Computed values

1. orthorhombic InPO4 (Pnma), uniaxially strained by +1.2% along [010]: SCAN calculated Eg (direct) 3.671 eV
2. orthorhombic TiO2 (Pbcn), lattice fixed to that of GeO2: DFT-PBE calculated Eg (direct) 2.586 eV; vs experiment: unstrained TiO2 (anatase, I41/amd): smallest direct gap = 3.98 eV (experiment quoted from earlier work)